We ran GGA-PBE on NaLiCu2O4 [P-1] (+1.5% biaxial strain in the (010) plane) and found that its E(ε) − E(0) is 1.440 meV per atom and its avg. in-plane stress (+ = tension) is 1.628 GPa. When ordered In0.6Ga0.4P [R3m] is calculated with DFT-LDA, the formation enthalpy is -0.27 eV atom⁻¹. We ran GGA-PBE on an isolated sheet of S1 Se1 W1 (+0.8% in-plane biaxial strain) and found that its mean NN distance is 2.471 Å, its thickness t measured between outermost atomic centres is 3.235 Å, its d_min(Se–first shell) is 2.547 Å and its d_max from Se to its first coordination shell is 2.547 Å. We ran vdW-DF-cx on ordered VSnS3.5Se0.5 [Cm] (FM state) and found that its net magnetic moment μ is 0.15 μB per atom. In the lab, AuZn (Pm-3m) at ambient pressure shows a volume of 15.58 Å³/atom (diffraction). We ran r²SCAN on β′-AuZn (at a pressure of 8 GPa) and found that its atomic volume is 14.9 Å³ per atom. We ran r²SCAN on GeSnO4 [P63mc] and found that its computed minimum direct band gap is 2.844 eV. When ordered W0.25Mo0.75S1.25Se0.75 [Cm] (+1.6% biaxial strain parallel to (100)) is calculated with PBE+D3(BJ), the d_max from W to its first coordination shell is 2.542 Å and the (100) out-of-plane strain is -0.558 %. When Ag3 B2 Zr1 [P6/mmm] is calculated with GGA-PBE, the DOS within ~0.2 eV of EF is 0.374 states/eV per atom. When ordered Hf0.125Ti0.875Si [Pmmm] (-0.8% uniaxial deformation along [010]) is calculated with GGA-PBEsol, the lattice constant a is 3.653 Å, the unit cell dimension b is 7.553 Å, the c-axis lattice parameter is 8.384 Å, the density is 5.299 g/cm^3, the mean NN distance is 2.617 Å and the d_min(Si–first shell) is 2.579 Å. We ran GGA-PBE on chromium(III) arsenate [I-4] and found that its density is 3.015 g/cm^3, its lattice constant a is 5.672 Å, its c-axis lattice parameter is 6.536 Å and its mean distance between the chromium site and the 4 closest atoms is 1.877 Å. We ran r²SCAN on Heusler FeCo2Ge [Fm-3m] (remark: doubtful) and found that its DOS within ~0.2 eV of EF is 0.155 states/eV per atom and its spin polarization ratio near the Fermi energy is 93.06 %. As measured, Na1 Sb1 (P21/c) has a formation enthalpy of -66.2 kJ/mol. When Na1 Sb1 [F-43m] is calculated with r2SCAN+D4 (remark: doubtful: it includes the strain energy of another functional's geometry), the formation enthalpy is 0.61 eV atom⁻¹.